Simulation summary

Cu1 Zr2 in C2/m by DFT-r2SCAN => volume 19.5 Å³ per atom; vs experiment: Cu1 Zr2 (I4/mmm): volume = 19.33 Å³/atom (diffraction)
B144 Mg15 N16 Pb1 in R3m by DFT-r2SCAN => volume 7.9 Å³ per atom
Na3 Rb1 Tl1 in Cmmm by r²SCAN+rVV10 => volume 41.6 Å³ per atom
Cd1 Cs1 Li1 Te2 in I-4m2 by DFT-HSE06 => volume 34.6 Å³ per atom
B5 O12 Yb3 in Pmna by DFT-HSE06 => volume 9.1 Å³ per atom
vysotskite (palladium(II) sulfide) in P4_2/m by DFT-r2SCAN => volume 17.4 Å³ per atom; vs experiment: volume = 17.08 Å³/atom (diffraction)
Au1 Cd1 Sr1 in Pnma by DFT-r2SCAN => volume 26.1 Å³ per atom
bowieite (rhodium sesquisulfide) by DFT-r2SCAN => volume 15.8 Å³ per atom; vs experiment: volume = 15.54 Å³/atom (diffraction)
TbFeSi2 in Cmcm by DFT-r2SCAN => volume 16.8 Å³ per atom
Fe11 O24 Ti5 in P1 by r²SCAN+U => volume 10.4 Å³ per atom
Hg1 Rb1 Sb1 in P6_3/mmc by r²SCAN+rVV10 => volume 36.1 Å³ per atom
Dy1 Nd1 Te2 in P6_3mc by r²SCAN+rVV10 => volume 30.2 Å³ per atom
barium zincate in P3_121 by r²SCAN+rVV10 => volume 16.6 Å³ per atom; vs experiment: volume = 16.84 Å³/atom (diffraction)
Mg3 Mo1 O6 in R-3 by r²SCAN+rVV10 => volume 10.7 Å³ per atom
Al1 As2 K2 Na1 in Ibam by DFT-r2SCAN => volume 27.1 Å³ per atom
ordered ZnSe0.875S0.125 in F-43m by DFT-HSE06 => volume 22.7 Å³ per atom